Computed values

crystal; space group; system; measured; theory; result
Ge4Bi3SbTe10; Pm, No. 6; -; -; r2SCAN; "cell length a 9.768 Å; unit-cell parameter b 6.049 Å; c 10.14 Å; theoretical density 6.421 g/cc; mean NN distance 2.844 Å; cell angle beta (conventional cell) 92.44 °"
ordered Hg0.375Zn0.625S; P3m1, No. 156; -; -; PBE; "cell length a 3.978 Å; c 26.34 Å; theoretical density 5.453 g/cc; mean NN distance 2.395 Å"
ordered Zr0.5Ti0.5Si; Pmc2_1, No. 26; +2.4% isotropic strain within the (001) plane; -; PBEsol; "cell length a 3.789 Å; unit-cell parameter b 5.262 Å; c 6.609 Å; theoretical density 4.921 g/cc; mean NN distance 2.562 Å; distance from silicon to the closest atom in its first coordination shell 2.461 Å"
VAlO3; R32; +2% uniaxial strain along [11-20]; -; PBEsol; "cell length a 4.917 Å; c 13.12 Å; theoretical density 4.506 g/cc; mean NN distance 1.915 Å; distance from vanadium to the closest atom in its first coordination shell 1.953 Å; largest V–ligand distance in the first coordination shell 2.074 Å"
ordered Sn0.375Ge0.625; Pm, No. 6; -; -; PBEsol; "cell length a 7.340 Å; unit-cell parameter b 4.244 Å; c 13.91 Å; theoretical density 5.512 g/cc; mean NN distance 2.565 Å; cell angle beta (conventional cell) 90.06 °"
ZnS; P6_3mc, No. 186; -0.8% isotropic strain within the (11-20) plane; "unstrained ZnS (16-layer polytype, P63mc): a = 3.82, c = 50.08 Å (diffraction); unstrained ZnS (wurtzite, P63mc): density 4088 kg/m³ (298 K)"; PBEsol; "cell length a 3.772 Å; c 49.12 Å; theoretical density 4.246 g/cc; mean NN distance 2.310 Å; distance from zinc to the closest atom in its first coordination shell 2.309 Å; largest Zn–ligand distance in the first coordination shell 2.317 Å"
BiRuO3; R3c, No. 161; +0.8% isotropic strain within the (0001) plane; -; PBE; "cell length a 5.842 Å; c 12.60 Å; theoretical density 9.579 g/cc; mean NN distance 2.137 Å; distance from oxygen to the closest atom in its first coordination shell 2.073 Å; largest O–ligand distance in the first coordination shell 2.088 Å"
Li2MnSiO4; Fmm2, No. 42; +0.5% isotropic strain within the (100) plane; -; PBEsol; "cell length a 6.216 Å; unit-cell parameter b 6.279 Å; c 8.542 Å; theoretical density 3.205 g/cc; mean NN distance 1.777 Å; distance from oxygen to the closest atom in its first coordination shell 1.653 Å"
LuCo4B; P6/mmm, No. 191; -; a = 4.94 Å (CeCo4B type, 298 K); PBE; "cell length a 4.950 Å; c 6.810 Å"
LiPt; Pm-3m, No. 221; -; -; PBE; "cell length a 2.950 Å; theoretical density 13.07 g/cc; mean NN distance 2.555 Å"
LaYAl2O6; I-42m, No. 121; +1.6% isotropic strain within the (001) plane; -; PBEsol; "cell length a 5.341 Å; c 7.455 Å; theoretical density 5.898 g/cc; mean NN distance 1.996 Å; distance from yttrium to the closest atom in its first coordination shell 2.331 Å; largest Y–ligand distance in the first coordination shell 2.671 Å"
TiSiO4; Cmmm, No. 65; -1% uniaxial strain parallel to [001]; -; PBE; "cell length a 6.323 Å; unit-cell parameter b 6.372 Å; c 2.777 Å; theoretical density 4.153 g/cc; mean NN distance 1.837 Å; distance from silicon to the closest atom in its first coordination shell 1.810 Å"
W3VS8; Imm2, No. 44; +1% uniaxial strain parallel to [100]; -; PBE+D3(BJ); "cell length a 3.183 Å; unit-cell parameter b 23.82 Å; c 5.451 Å; theoretical density 6.904 g/cc; mean NN distance 2.380 Å; distance from tungsten to the closest atom in its first coordination shell 2.380 Å"
VAu4; I4/m, No. 87; -; a = 6.4, c = 3.98 Å (Ni4Mo type); PBE; "cell length a 6.517 Å; c 4.044 Å; theoretical density 16.22 g/cc; mean NN distance 2.845 Å; distance from vanadium to the closest atom in its first coordination shell 2.868 Å; largest V–ligand distance in the first coordination shell 2.910 Å"
Co15Al4; P4/mmm; -2% biaxial strain in the (001) plane; -; PBEsol; "cell length a 3.475 Å; c 17.58 Å; theoretical density 7.761 g/cc; mean NN distance 2.420 Å; distance from aluminum to the closest atom in its first coordination shell 2.457 Å; largest Al–ligand distance in the first coordination shell 2.524 Å"
Ba2ZrNbO6; P4/mmm; -; -; PBE; "cell length a 5.914 Å; c 4.184 Å; theoretical density 6.295 g/cc; mean NN distance 2.242 Å"